## double perovskite La$_2$O$_6$TiZn
HSE results
calculated smallest direct gap: 4.69 eV
calculated band-gap energy (incl. SOC): 4.68 eV
observed: band gap 3.9 eV (powder, diffuse reflectance)

## Bi$_3$LiO$_5$ (I23, #197)
GGA-PBEsol results
calculated smallest direct gap: 2.45 eV

## YSc2 (P6/mmm), (10-11) surface
PET-MAD, on structures that it relaxed and DFT didn't results
remark: on (10−11), next to Sc and Y
MLIP energy of adjacent coadsorbed CH$_4$ fragments (MLIP-relaxed structures): -1.33 eV

## PdCrO2 (R-3m)
r²SCAN results
G-modulus: 72 GPa
E: 192 GPa

## Ca2NiAu (P-1)
r²SCAN results
density: 5.90 g/cm³
formation energy ΔE$_{cp}$ relative to the most competing phases: 76 meV atom⁻¹
cohesive energy (E$_{coh}$): 3.50 eV/atom
density of states at the Fermi energy: 0.43 per eV per atom

## 2H-TaTe2 (P63/mmc)
r2SCAN+rVV10 results
weighted surface energy of the Wulff shape: 0.35 J/m^2
fractional area of the dominant set of symmetry-equivalent faces on the Wulff polyhedron: 57 %
ECS flatness: 2.9
elongation of the equilibrium crystal shape: 1
sphericity of the Wulff shape: 0.76
formation energy of a 5 nm nanoparticle: -0.308 eV/atom

## CuFe$_2$Pd (P4mm, #99), (102)-oriented surface
r²SCAN results
γ$_{surf}$: 1.88 J/m^2

## BaAl2O4 (R-3m)
r²SCAN results
mean atomic volume: 15.3 Å^3/atom
observed: BaAl2O4 (P6322): volume 14.88 Å³/atom (diffraction)